{"compound": "MoAu4", "space_group": "I4/m, no. 87", "method": "MACE-MPA-0 (machine-learned potential)", "volume [A^3/atom]": 17.4}
{"compound": "Zr3VS3Se5", "space_group": "P3m1", "method": "rev-vdW-DF2", "volume [A^3/atom]": 22.7}
{"compound": "C24H12F6", "space_group": "P-1, no. 2", "method": "rVV10", "volume [A^3/atom]": 10.2, "experimental value": "volume = 11.04 Å³/atom (293 K, diffraction)"}
{"compound": "C6F4BrNO", "space_group": "P21, no. 4", "method": "rVV10", "volume [A^3/atom]": 13.8}
{"compound": "HgBi2O4", "space_group": "C2/m, no. 12", "method": "r2SCAN+rVV10", "remark": "doubtful: it relaxed to a cell whose proportions differ from the given one's by over 8%", "volume [A^3/atom]": 17.7}
{"compound": "CuAlSe2", "space_group": "R3m, no. 160", "method": "DFT (PBEsol)", "volume [A^3/atom]": 21.5, "experimental value": "CuAlSe2 (I-42d): volume = 21.54 Å³/atom (diffraction)"}
{"compound": "ilmenite NiTiO3", "system": "at 12 GPa", "method": "HSE06 hybrid DFT", "volume [A^3/atom]": 9.5, "experimental value": "NiTiO3 (R-3) at ambient pressure: volume = 10.08 Å³/atom (diffraction)"}
{"compound": "CuGaSeTe", "space_group": "R3m, no. 160", "method": "rVV10", "volume [A^3/atom]": 25.4}
{"compound": "Sc6As4TeS", "space_group": "C2/m, no. 12", "system": "+2% [001] uniaxial strain", "method": "PET-MAD-S 1.6 (machine-learned potential)", "volume [A^3/atom]": 21.0}
{"compound": "SnTe2", "space_group": "P-3m1, no. 164", "method": "WC", "volume [A^3/atom]": 30.1}
{"compound": "BiSnPS6", "space_group": "R3, no. 146", "method": "r2SCAN meta-GGA", "volume [A^3/atom]": 22.6}
{"compound": "HfCrNb2C4", "space_group": "C2/m, no. 12", "system": "FM", "method": "DFT (PBEsol)", "volume [A^3/atom]": 10.7}
{"compound": "MoAu8", "space_group": "I4/mmm", "method": "DFT (PBEsol)", "volume [A^3/atom]": 16.9}
{"compound": "C12H16CdN2Te8", "space_group": "C2/m, no. 12", "method": "r2SCAN+D3(BJ)-ATM", "volume [A^3/atom]": 16.7}
{"compound": "Hf3Nb3Pt2", "space_group": "Pmm2, no. 25", "system": "-4.5% [010] uniaxial strain", "method": "vdW-DF2", "volume [A^3/atom]": 19.2}
{"compound": "C8H9NSe", "space_group": "P-1, no. 2", "system": "biaxially strained by +0.75% in the (001) plane", "method": "rVV10", "volume [A^3/atom]": 10.3}
{"compound": "NaBeAs", "space_group": "P63/mmc, no. 194", "system": "biaxially strained by +2% in the (10-10) plane", "method": "DFT (PBEsol)", "volume [A^3/atom]": 19.1, "experimental value": "unstrained NaBeAs (P63/mmc): volume = 18.85 Å³/atom (diffraction)"}
{"compound": "PtAuO2", "space_group": "P2/m", "method": "DFT (PBEsol)", "volume [A^3/atom]": 14.0}
{"compound": "Sn2SiGeO8", "space_group": "Pmma, no. 51", "method": "SevenNet-0 (machine-learned potential)", "volume [A^3/atom]": 10.7}
{"compound": "Ag4Ge2S4TeSe", "space_group": "Cm, no. 8", "method": "DFT (PBEsol)", "volume [A^3/atom]": 23.5}
{"compound": "MnIrCoPb", "space_group": "F-43m, no. 216", "method": "DFT (PBEsol)", "volume [A^3/atom]": 15.0}
{"compound": "Cs4Au2PSb", "space_group": "Amm2, no. 38", "method": "optB88-vdW", "volume [A^3/atom]": 38.2}
{"compound": "KB2AsO6", "space_group": "R-3, no. 148", "method": "HSE06 hybrid DFT", "volume [A^3/atom]": 11.6}
{"compound": "SeO3", "space_group": "P-421c", "method": "r2SCAN+D3(BJ)", "volume [A^3/atom]": 14.6, "experimental value": "volume = 15.32 Å³/atom (diffraction)"}
{"compound": "TaCu2", "space_group": "Fd-3m", "method": "revTPSS", "volume [A^3/atom]": 13.3}
{"compound": "Ir2Se3", "space_group": "R-3m", "method": "rev-vdW-DF2", "volume [A^3/atom]": 20.1}
{"compound": "AuPbAs", "space_group": "P213", "method": "SOGGA", "volume [A^3/atom]": 22.8}
{"compound": "SrYMg4Ir2", "space_group": "Amm2, no. 38", "method": "r2SCAN meta-GGA", "volume [A^3/atom]": 22.5}
{"compound": "corundum-type Mg4Ta2O9", "system": "biaxially strained by +1% in the (11-20) plane", "method": "SevenNet-0 (machine-learned potential)", "volume [A^3/atom]": 11.3, "experimental value": "unstrained Mg4Ta2O9 (P-3c1): volume = 10.82 Å³/atom (diffraction)"}
{"compound": "SrAg2SnS3Se", "space_group": "P1, no. 1", "method": "DFT (PBEsol)", "volume [A^3/atom]": 23.8}
{"compound": "Zr3B4", "space_group": "Immm, no. 71", "method": "r2SCAN meta-GGA", "volume [A^3/atom]": 12.1}
{"compound": "GaSb3P3As", "space_group": "Pm", "method": "SCAN+rVV10", "volume [A^3/atom]": 22.8}